Calculated properties

monoclinic N4Si2Zr [Cc, #9] by GFN1-xTB (tight binding) => volume 12 Å³/atom
orthorhombic Al5Ta3 [Pmmm, #47] by PET-OMAD-S (machine-learned potential) => volume 16 Å³/atom
AlN by SevenNet-l3i5 (machine-learned potential) => volume 11 Å³/atom [experiment: volume = 10.43 Å³/atom (diffraction)]
ZnCdAl [P4mm], -3% uniaxial strain along [110] by PBE+D3(BJ) => volume 18 Å³/atom
B1 BrNa by CHGNet 0.3.0+D3(BJ) (machine-learned potential) => volume 26 Å³/atom [experiment: volume = 26.65 Å³/atom (305 K, diffraction)]
rhombohedral Al2As4Ga3Sb [R3m, #160] by DFT-PBEsol => volume 24 Å³/atom
NiAs-type AuSn by WC => volume 23 Å³/atom [experiment: volume = 22.35 Å³/atom (diffraction)]
orthorhombic CrO6W [Cmmm, #65] by PET-OMAD-S (machine-learned potential) => volume 14 Å³/atom
trigonal GeSi3Sn2 [P3m1, #156] by PET-MAD-S 1.6 (machine-learned potential) => volume 25 Å³/atom
monoclinic Ge2NiPd [P21/m, #11], ε_biax = +1.5% in the (010) plane by CHGNet 0.3.0 (machine-learned potential) => volume 15 Å³/atom
trigonal Al3InN4 [P3m1, #156], ε_biax = -2% in the (0001) plane by PET-MAD-S 1.6 (machine-learned potential) => volume 11 Å³/atom
orthorhombic HfN5Ti4 [Immm, #71], P = 12 GPa by DFT-PBE => volume 10 Å³/atom
trigonal Se [P3121, #152], ε_biax = -0.75% in the (0001) plane by PBE+D3(BJ) => volume 24 Å³/atom [experiment: unstrained Se (P3221): volume = 27.10 Å³/atom (diffraction)]
hexagonal GaN3Sc2 [P-6m2, #187] by DFT-r2SCAN => volume 13 Å³/atom
tetragonal O4TiZr [I-4m2, #119], ε_biax = -1% in the (001) plane by DFT-PBEsol => volume 13 Å³/atom
monoclinic Hf2Mo3N8Ti3 [Pm, #6] by DFT-PBE => volume 10 Å³/atom